Computed values

With GGA-PBE, we obtain for Ti₅Nb (Pmmm) (biaxially strained by +1.2% in the (010) plane) an a-axis lattice constant of 2.984 Å, a lattice parameter b of 3.879 Å, a length of lattice vector c of 9.064 Å, a calculated density of 5.258 g/cm3, an avg. NN distance rNN of 2.867 Å and a shortest bond length from Ti to its first coordination sphere of 2.844 Å.

With GGA-PBEsol, we obtain for AuIn2Sn2 (Aea2) an a-axis lattice constant of 6.275 Å, a lattice parameter b of 6.543 Å, a length of lattice vector c of 11.81 Å, a calculated density of 9.096 g/cm3, an avg. NN distance rNN of 2.827 Å and a shortest bond length from In to its first coordination sphere of 2.822 Å.

Calculations on RuNbO4 (Cmmm) with GGA-PBE yield an a-axis lattice constant of 6.697 Å, a lattice parameter b of 6.736 Å, a length of lattice vector c of 3.047 Å, a calculated density of 6.233 g/cm3, an avg. NN distance rNN of 2.014 Å and a shortest bond length from O to its first coordination sphere of 2.006 Å.

With GGA-PBEsol, we obtain for YRu3Si2 (P6/mmm) (-0.5% biaxial strain in the (11-20) plane) an a-axis lattice constant of 5.476 Å, a length of lattice vector c of 3.595 Å, a calculated density of 7.934 g/cm3, an avg. NN distance rNN of 2.521 Å, a shortest bond length from Y to its first coordination sphere of 3.150 Å and a distance from Y to its farthest first-shell neighbor of 3.595 Å.

Calculations on Fe₂CoPd (P4/mmm) (-3.6% uniaxial deformation along [001]) with GGA-PBEsol yield an a-axis lattice constant of 2.735 Å, a length of lattice vector c of 6.428 Å, a calculated density of 9.566 g/cm3, an avg. NN distance rNN of 2.464 Å, a shortest bond length from Fe to its first coordination sphere of 2.411 Å and a distance from Fe to its farthest first-shell neighbor of 2.878 Å.

Calculations on IrNi3Si4 (Pm) with GGA-PBEsol yield an a-axis lattice constant of 5.186 Å, a lattice parameter b of 3.356 Å, a length of lattice vector c of 5.745 Å, a calculated density of 7.982 g/cm3, an avg. NN distance rNN of 2.302 Å and an angle between the a and c axes of the conventional cell of 90.03 deg.

With PBE+D3(BJ), we obtain for ordered MoS₁.₇₅Se₀.₂₅ (P3m1) an a-axis lattice constant of 3.163 Å, a length of lattice vector c of 24.30 Å, a calculated density of 5.418 g/cm3, an avg. NN distance rNN of 2.410 Å, a shortest bond length from S to its first coordination sphere of 2.393 Å and a distance from S to its farthest first-shell neighbor of 2.402 Å.

With GGA-PBEsol, we obtain for ordered Ge₂.₅Si₀.₅N₄ (R-3m) an a-axis lattice constant of 5.779 Å, a length of lattice vector c of 14.13 Å, a calculated density of 6.133 g/cm3 and an avg. NN distance rNN of 1.913 Å.

Calculations on hafnium(IV) telluride (P-3m1) with PBE+D3(BJ) yield an a-axis lattice constant of 3.883 Å, a length of lattice vector c of 6.559 Å, a calculated density of 8.408 g/cm3 and an avg. NN distance rNN of 2.870 Å. In the lab, it shows a = 3.95, c = 6.69 Å (1T).

With GGA-PBEsol, we obtain for CHfSiO₆ (P1) an a-axis lattice constant of 4.322 Å, a lattice parameter b of 5.034 Å, a length of lattice vector c of 5.261 Å, a calculated density of 4.923 g/cm3, an avg. NN distance rNN of 1.519 Å and a shortest bond length from C to its first coordination sphere of 1.326 Å.

Calculations on Nb₂CN (C2/m) (+4.5% uniaxial deformation along [100]) with r²SCAN yield an a-axis lattice constant of 14.33 Å, a lattice parameter b of 3.121 Å, a length of lattice vector c of 6.283 Å, a calculated density of 7.749 g/cm3, an avg. NN distance rNN of 2.179 Å and a shortest bond length from N to its first coordination sphere of 2.154 Å.

With GGA-PBE, we obtain for Zr5CoGa3 (P63/mcm) an a-axis lattice constant of 8.396 Å and a length of lattice vector c of 5.645 Å.

With GGA-PBE, we obtain for Ca3FeBSi2 (C2/m) an a-axis lattice constant of 10.60 Å, a lattice parameter b of 4.242 Å, a length of lattice vector c of 13.28 Å and an angle between the a and c axes of the conventional cell of 111.5 deg.

Calculations on Al₃NPAs (P3m1) with GGA-PBEsol yield an a-axis lattice constant of 3.653 Å, a length of lattice vector c of 9.110 Å, a calculated density of 3.167 g/cm3 and an avg. NN distance rNN of 2.148 Å.

With GGA-PBE, we obtain for NaCl-type sodium bromide (biaxially strained by -1.5% in the (111) plane) an a-axis lattice constant of 5.987 Å, a calculated density of 3.186 g/cm3, an avg. NN distance rNN of 2.994 Å, a shortest bond length from Na to its first coordination sphere of 2.994 Å, a distance from Na to its farthest first-shell neighbor of 2.994 Å and a perpendicular strain ε⊥ along the (111) normal of 1.234 %. Experiment gives unstrained NaBr (Fm-3m) a density of 3.205 g/cm³. Experiment gives unstrained NaBr (rock salt, Fm-3m) a = 5.973 Å.

Calculations on gamma-Ge3N4 (Fd-3m) with GGA-PBE yield an a-axis lattice constant of 8.314 Å, a calculated density of 6.333 g/cm3 and an avg. NN distance rNN of 1.945 Å. Experiment gives it a = 8.213 Å (γ, spinel) and a density of 6.57 g/cm³ (γ, spinel).

With r²SCAN, we obtain for Ag₃In₄ (I4/mmm) (+1.5% uniaxial deformation along [001]) an a-axis lattice constant of 3.332 Å, a length of lattice vector c of 27.72 Å, a calculated density of 8.447 g/cm3, an avg. NN distance rNN of 3.011 Å, a shortest bond length from In to its first coordination sphere of 2.966 Å and a distance from In to its farthest first-shell neighbor of 3.382 Å.

With GGA-PBE, we obtain for TaMo₃As₄ (P-6m2) (-1% uniaxial deformation along [0001]) an a-axis lattice constant of 6.777 Å, a length of lattice vector c of 3.349 Å, a calculated density of 9.582 g/cm3, an avg. NN distance rNN of 2.570 Å, a shortest bond length from Ta to its first coordination sphere of 2.601 Å and a distance from Ta to its farthest first-shell neighbor of 2.601 Å.

Calculations on FeNiB₂ (Pmc2₁) (-1.6% uniaxial deformation along [010]) with GGA-PBEsol yield an a-axis lattice constant of 3.054 Å, a lattice parameter b of 3.839 Å, a length of lattice vector c of 5.209 Å, a calculated density of 7.404 g/cm3, an avg. NN distance rNN of 1.939 Å and a shortest bond length from B to its first coordination sphere of 1.835 Å.

Calculations on K2Te (Fm-3m) (at 3 GPa) with r²SCAN yield an a-axis lattice constant of 7.787 Å, a calculated density of 2.895 g/cm3, an avg. NN distance rNN of 3.372 Å, a shortest bond length from K to its first coordination sphere of 3.372 Å, a distance from K to its farthest first-shell neighbor of 3.372 Å and a volume strain εV of -13.95 %. When K2Te (antifluorite, Fm-3m) at ambient pressure is measured, a = 8.168 Å. When K2Te (fluorite, Fm-3m) at ambient pressure is measured, the density is 2.51 g/cm³ (X-ray).

With GGA-PBEsol, we obtain for α-LiAlO2 (R-3m) (+1% uniaxial strain along [0001]) an a-axis lattice constant of 2.802 Å, a length of lattice vector c of 14.33 Å, a calculated density of 3.371 g/cm3, an avg. NN distance rNN of 1.966 Å, a shortest bond length from O to its first coordination sphere of 1.916 Å and a distance from O to its farthest first-shell neighbor of 2.114 Å. Experiment gives unstrained LiAlO2 (R-3m) a = 2.8, c = 14.216 Å (powder, X-ray diffraction). Experiment gives unstrained LiAlO2 (α, R-3m) a density of 3.4 g/cm³ (theoretical density).

With GGA-PBE, we obtain for Zn2SSe (P-4m2) (-0.75% biaxial strain in the (110) plane) an a-axis lattice constant of 3.956 Å, a length of lattice vector c of 5.546 Å, a calculated density of 4.626 g/cm3, an avg. NN distance rNN of 2.395 Å, a shortest bond length from Se to its first coordination sphere of 2.459 Å and a distance from Se to its farthest first-shell neighbor of 2.459 Å.

Calculations on YTlOSe (Pmm2) with GGA-PBE yield an a-axis lattice constant of 3.808 Å, a lattice parameter b of 4.630 Å, a length of lattice vector c of 6.700 Å, a calculated density of 5.457 g/cm3, an avg. NN distance rNN of 2.501 Å and a shortest bond length from Tl to its first coordination sphere of 2.957 Å.

Calculations on TaCuAl₁₀ (R-3) (+1% uniaxial deformation along [0001]) with GGA-PBEsol yield an a-axis lattice constant of 4.962 Å, a length of lattice vector c of 26.60 Å, a calculated density of 4.516 g/cm3, an avg. NN distance rNN of 2.734 Å, a shortest bond length from Ta to its first coordination sphere of 2.780 Å and a distance from Ta to its farthest first-shell neighbor of 2.865 Å.

With GGA-PBEsol, we obtain for SnGeSi₄O₁₂ (C2) (P = 2 GPa) an a-axis lattice constant of 8.693 Å, a lattice parameter b of 4.788 Å, a length of lattice vector c of 11.10 Å, a calculated density of 3.563 g/cm3, an avg. NN distance rNN of 1.649 Å and a shortest bond length from Si to its first coordination sphere of 1.620 Å.

With GGA-PBEsol, we obtain for L10 TiGa (P4/mmm) (+2.4% biaxial strain in the (001) plane) an a-axis lattice constant of 2.846 Å, a length of lattice vector c of 3.813 Å, a calculated density of 6.320 g/cm3, an avg. NN distance rNN of 2.772 Å, a shortest bond length from Ga to its first coordination sphere of 2.772 Å and a distance from Ga to its farthest first-shell neighbor of 2.846 Å.

With GGA-PBE, we obtain for ordered AgCl₀.₅I₀.₅ (R-3m) an a-axis lattice constant of 4.211 Å, a length of lattice vector c of 20.00 Å, a calculated density of 6.132 g/cm3 and an avg. NN distance rNN of 2.917 Å.

With GGA-PBE, we obtain for SmY₂O₄Cl (P4/mmm) an a-axis lattice constant of 3.939 Å, a length of lattice vector c of 9.091 Å, a calculated density of 5.034 g/cm3 and an avg. NN distance rNN of 2.373 Å.

Calculations on LaCeNiO4 (I4mm) with GGA-PBE (remark: doubtful) yield an a-axis lattice constant of 3.745 Å, a length of lattice vector c of 13.13 Å, a calculated density of 7.246 g/cm3, an avg. NN distance rNN of 2.092 Å, a shortest bond length from O to its first coordination sphere of 1.872 Å and a distance from O to its farthest first-shell neighbor of 2.400 Å.

Calculations on AgCuAs2S2 (Pmn21) (-0.5% biaxial strain in the (001) plane) with GGA-PBE yield an a-axis lattice constant of 3.867 Å, a lattice parameter b of 11.82 Å, a length of lattice vector c of 5.726 Å, a calculated density of 4.891 g/cm3, an avg. NN distance rNN of 2.323 Å and a shortest bond length from S to its first coordination sphere of 2.249 Å.

With GGA-PBE, we obtain for InGaAsSb (Pmm2) (+1.2% biaxial strain in the (001) plane) an a-axis lattice constant of 4.413 Å, a lattice parameter b of 4.449 Å, a length of lattice vector c of 6.156 Å, a calculated density of 5.239 g/cm3, an avg. NN distance rNN of 2.639 Å and a shortest bond length from Ga to its first coordination sphere of 2.584 Å.

With PBE+U, we obtain for NaMnVO₅ (Pmn2₁) an a-axis lattice constant of 3.663 Å, a lattice parameter b of 4.972 Å and a length of lattice vector c of 11.48 Å.